DFT results

Crystal  Space group  System  experiment  Theory  Remark  Result
WTiS2Se2  P-6m2  -  -  RPBE  -  average DOS within approximately ±0.2 eV of the Fermi level 0.202 states/eV per atom
delta-TiH<sub>2</sub>  Fm-3m  uniaxial strain ∥ [111]: -2.4%  -  WC  -  average DOS within approximately ±0.2 eV of the Fermi level 0.501 states/eV per atom; mean Fermi velocity ⟨v<sub>F</sub>⟩ 2.081 10⁵ m/s
K<sub>2</sub>AgNiF<sub>6</sub>  Fm-3m  -  -  RPBE  -  average DOS within approximately ±0.2 eV of the Fermi level 0.164 states/eV per atom; spin polarization ratio near the Fermi energy 99.49 %; maximum spin magnetic moment on a single atom 1.125 Bohr magnetons
ordered Ta<sub>0.5</sub>Nb<sub>0.5</sub>C  R-3m  under 3 GPa pressure  -  r2SCAN  -  average DOS within approximately ±0.2 eV of the Fermi level 0.322 states/eV per atom; mean Fermi velocity ⟨v<sub>F</sub>⟩ 7.902 10⁵ m/s
RuIr<sub>5</sub>  C2/m  uniaxial strain ∥ [001]: -1.2%  -  optB88-vdW  -  average DOS within approximately ±0.2 eV of the Fermi level 0.862 states/eV per atom
NbWMo5  Fmm2  -0.8% uniaxial strain along [001]  -  PBEsol  -  average DOS within approximately ±0.2 eV of the Fermi level 0.525 states/eV per atom; strain energy E<sub>s</sub> 1.097 meV atom⁻¹; applied uniaxial stress (σ > 0 for tension) -2.327 GPa
CaIn2C2  P2/m  -  -  r2SCAN  -  average DOS within approximately ±0.2 eV of the Fermi level 0.262 states/eV per atom
fct CoPt  -  -  ordered moment 1.7 μB (for Co, on a powder)  TPSS  -  average DOS within approximately ±0.2 eV of the Fermi level 0.956 states/eV per atom; mean Fermi velocity ⟨v<sub>F</sub>⟩ 4.024 10⁵ m/s; spin polarization ratio near the Fermi energy -62.69 %; maximum spin magnetic moment on a single atom 2.034 Bohr magnetons
PbRuPAs  P3m1  -  -  WC  -  average DOS within approximately ±0.2 eV of the Fermi level 0.555 states/eV per atom; mean Fermi velocity ⟨v<sub>F</sub>⟩ 5.167 10⁵ m/s
theta-TaN  P-6m2  -4.5% biaxial strain in the (0001) plane  -  PBEsol  -  average DOS within approximately ±0.2 eV of the Fermi level 0.029 states/eV per atom; strain energy E<sub>s</sub> 124.3 meV atom⁻¹; average in-plane stress (tensile positive) -44.53 GPa
AgPd2Sn  F-43m  -  -  SCAN  -  average DOS within approximately ±0.2 eV of the Fermi level 0.369 states/eV per atom; mean Fermi velocity ⟨v<sub>F</sub>⟩ 9.911 10⁵ m/s
ordered NiAs<sub>0.5</sub>Sb<sub>0.5</sub>  P-6m2  under 2 GPa pressure  -  r2SCAN+SOC  -  average DOS within approximately ±0.2 eV of the Fermi level 0.432 states/eV per atom; mean Fermi velocity ⟨v<sub>F</sub>⟩ 6.315 10⁵ m/s
TiGeSi  C2/c  +1.5% uniaxial strain along [100], other dimensions held  -  r2SCAN  -  average DOS within approximately ±0.2 eV of the Fermi level 0.338 states/eV per atom
InS  Fm-3m  -  -  PBEsol+SOC  -  average DOS within approximately ±0.2 eV of the Fermi level 0.513 states/eV per atom; mean Fermi velocity ⟨v<sub>F</sub>⟩ 7.504 10⁵ m/s
Ga<sub>3</sub>N<sub>2</sub>As  Imm2  -  -  SCAN  -  average DOS within approximately ±0.2 eV of the Fermi level 0.033 states/eV per atom
TiAs  P6<sub>3</sub>/mmc  ε<sub>biax</sub> = -1% in the (0001) plane  -  LDA  -  average DOS within approximately ±0.2 eV of the Fermi level 0.453 states/eV per atom
bcc Fe  Im-3m  -  ordered moment 2.2 μB (bcc, for Fe, 0 K, neutron diffraction)  r2SCAN  -  average DOS within approximately ±0.2 eV of the Fermi level 0.751 states/eV per atom; mean Fermi velocity ⟨v<sub>F</sub>⟩ 4.435 10⁵ m/s; spin polarization ratio near the Fermi energy -67.49 %; maximum spin magnetic moment on a single atom 2.715 Bohr magnetons
B33 ZrNi  Cmcm  -  -  PBEsol  -  average DOS within approximately ±0.2 eV of the Fermi level 0.678 states/eV per atom; mean Fermi velocity ⟨v<sub>F</sub>⟩ 3.171 10⁵ m/s
Hf2Ti2VN5  R-3m  -4.5% uniaxial strain along [11-20], other dimensions held  -  PBE  -  average DOS within approximately ±0.2 eV of the Fermi level 0.435 states/eV per atom; strain energy E<sub>s</sub> 35.45 meV atom⁻¹; applied uniaxial stress (σ > 0 for tension) -25.62 GPa
WNbCo6  P4/mmm  +2.4% biaxial strain in the (001) plane  -  LDA  -  average DOS within approximately ±0.2 eV of the Fermi level 1.062 states/eV per atom
TaW3Ag  Cm  -  -  PBEsol  doubtful: the average over energy may be far from the value at the Fermi level itself, and can even change the other way  average DOS within approximately ±0.2 eV of the Fermi level 0.633 states/eV per atom
CeB<sub>3</sub>C<sub>3</sub>  R3m  -  -  PBEsol  doubtful  average DOS within approximately ±0.2 eV of the Fermi level 0.534 states/eV per atom; spin polarization ratio near the Fermi energy 23.27 %; maximum spin magnetic moment on a single atom 0.121 Bohr magnetons
CoCu  Cmmm  -  -  PBEsol  -  average DOS within approximately ±0.2 eV of the Fermi level 1.012 states/eV per atom; mean Fermi velocity ⟨v<sub>F</sub>⟩ 3.199 10⁵ m/s; spin polarization ratio near the Fermi energy -66.46 %; maximum spin magnetic moment on a single atom 1.637 Bohr magnetons
Hf<sub>2</sub>Ti<sub>2</sub>NbN<sub>5</sub>  Cm  -  -  PBE  -  average DOS within approximately ±0.2 eV of the Fermi level 0.312 states/eV per atom
NiCu2Al  P2/m  -  -  PBEsol  -  average DOS within approximately ±0.2 eV of the Fermi level 0.451 states/eV per atom; mean Fermi velocity ⟨v<sub>F</sub>⟩ 5.366 10⁵ m/s
Bi<sub>2</sub>CuSn  C2/m  under 0.5 GPa pressure  -  PBE  -  average DOS within approximately ±0.2 eV of the Fermi level 0.529 states/eV per atom; mean Fermi velocity ⟨v<sub>F</sub>⟩ 9.625 10⁵ m/s
NbMoO<sub>4</sub>  -  free-standing 2D crystal, biaxial in-plane strain ε = +1.2%  -  PBE  -  average DOS within approximately ±0.2 eV of the Fermi level 0.324 states/eV per atom; strain energy E<sub>s</sub> 6.326 meV atom⁻¹; mean in-plane stress (σ<sub>xx</sub> + σ<sub>yy</sub>)/2 (negative in compression) 3.366 N/m
CoPdGe<sub>2</sub>  P2<sub>1</sub>  -  -  r2SCAN  -  average DOS within approximately ±0.2 eV of the Fermi level 0.470 states/eV per atom
ScZnTlC<sub>2</sub>  P-4m2  under 5 GPa pressure  -  PBE  doubtful  average DOS within approximately ±0.2 eV of the Fermi level 0.163 states/eV per atom
Fe<sub>3</sub>Pt<sub>2</sub>Pd<sub>3</sub>  P-4m2  -  -  PBEsol  -  average DOS within approximately ±0.2 eV of the Fermi level 0.907 states/eV per atom; spin polarization ratio near the Fermi energy -57.45 %; maximum spin magnetic moment on a single atom 3.026 Bohr magnetons
ZrVMn  Imma  -  -  WC  -  average DOS within approximately ±0.2 eV of the Fermi level 0.839 states/eV per atom
V2C  P-3m1  -  -  LDA  -  average DOS within approximately ±0.2 eV of the Fermi level 0.543 states/eV per atom; mean Fermi velocity ⟨v<sub>F</sub>⟩ 2.042 10⁵ m/s